DFT results

When Rb3Bi (P63/m) is calculated with DFT-r2SCAN, the net spin moment is 0.00 μ_B/atom.

We ran DFT-r2SCAN on CsPdMoF6 (Imma) and found that its maximum magnetic moment on an individual atom is 1.58 Bohr magnetons, its saturation magnetization is 0.07 T and its ferromagnetic stabilization energy relative to the lowest competing magnetic order is -104 meV per magnetic atom.

We ran PET-OMat, harmonic (on a structure that the potential relaxed and DFT didn't) on Ba2LaCu2AuO7 (Pmmm) (element: Cu) and found that its wavenumber of the lowest-lying q = 0 optical phonon computed with an ML potential (negative for an unstable mode) is -230 cm^-1, its maximum phonon frequency at Γ from a machine-learned interatomic potential (no NAC) is 601 cm^-1, its minimum phonon frequency over cell-doubling q-points with a machine-learned interatomic potential (negative values denote imaginary frequencies) is -230 cm^-1, its MLIP minimum phonon frequency ω_min (negative if imaginary, otherwise 0) is -230 cm^-1 and its maximum phonon frequency (machine-learning potential) is 633 cm^-1.

When Cs2PdAs2 (Cmcm) is calculated with DFT-HSE06, the theoretical VBM–CBM gap is 0.00 eV.

When Rb3YCl6 (R-3) is calculated with r2SCAN0, the formation energy per atom is -2.49 eV/atom.

We ran r2SCAN+U on KNiO2 (P41212) and found that its maximum magnetic moment on an individual atom is 1.80 Bohr magnetons, its saturation magnetization is 0.00 T and its ferromagnetic stabilization energy relative to the lowest competing magnetic order is -205.8 meV per magnetic atom.

When strontium carbonate (R3m) is calculated with DD-r2SCANH with spin-orbit coupling, the theoretical VBM–CBM gap is 8.59 eV.

We ran DFT-r2SCAN on molybdenum borosilicide (I4/mcm) and found that its atomic volume is 12.6 Å^3/atom. Experiment gives Mo5SiB2 (I4/mcm) a volume of 12.47 Å³/atom (diffraction).

When YSiB2 (Pbam) is calculated with DFT-r2SCAN, the formation energy per atom is -0.45 eV/atom.

When GdTi3Te6 (R-3) is calculated with DFT-r2SCAN, the formation energy per atom is -1.01 eV/atom.

When Np2Se4S (P42/nmc) is calculated with r2SCAN+rVV10, the theoretical VBM–CBM gap is 0.00 eV.

When K2Li2Mg3H10 (I4/mmm) is calculated with DFT-PBEsol, the formation energy per atom is -0.31 eV/atom.

When AgVO3 (Fdd2) is calculated with the learned potential PET-OMATPES, at its own relaxed structure and not DFT's, the MLIP-relaxed volume is 13.97 Å^3/atom, the formation energy ΔEf with structures relaxed and evaluated by a machine-learned interatomic potential is -1.728 eV/atom and the ML-potential decomposition energy (negative if stable, all structures relaxed with the same potential) is 72 meV/atom. In the lab, AgVO3 (C2/c) shows a volume of 14.08 Å³/atom (diffraction).

We ran DFT-r2SCAN on wolframite-type indium orthovanadate (P2/c) and found that its formation energy per atom is -2.22 eV/atom.

When Li7Ca2N (P2/m) is calculated with r2SCAN+rVV10, the formation energy per atom is -0.26 eV/atom.

When BaMoO3(SeO3) (P3m1) is calculated with r2SCAN+U, the ρ is 4.76 g/cc and the E_hull (compound itself excluded from the hull) is 33 meV/atom.

We ran r2SCAN+U on MnNbSbO6 (P-421m) and found that its net spin moment is 0.00 μ_B/atom.

We ran DFT-r2SCAN on delafossite KCeS2 and found that its formation energy per atom is -2.16 eV/atom.

When Sc6Be3Si8 (P-62m) is calculated with DFT-r2SCAN, the formation energy per atom is -0.64 eV/atom.

We ran DFT-r2SCAN on IrAu3Zn5 (I4mm) and found that its bulk modulus K is 146 GPa.

When Mn5O8 (C2/m) is calculated with r2SCAN+U, the atomic volume is 10.6 Å^3/atom. In the lab, Mn5O8 (C2/m) shows a volume of 10.42 Å³/atom (diffraction).

We ran r2SCAN+U on LiLa2CoO6 (R-3) and found that its ρ is 6.54 g/cc and its E_hull (compound itself excluded from the hull) is 47 meV/atom.

When Na5OsO6 (C2/m) is calculated with DFT-r2SCAN, the formation energy per atom is -1.62 eV/atom.

We ran r2SCAN+U+rVV10 on Be3Mn2O5 (Cmc21) and found that its maximum magnetic moment on an individual atom is 4.00 Bohr magnetons, its saturation magnetization is 0.00 T and its ferromagnetic stabilization energy relative to the lowest competing magnetic order is -89 meV per magnetic atom.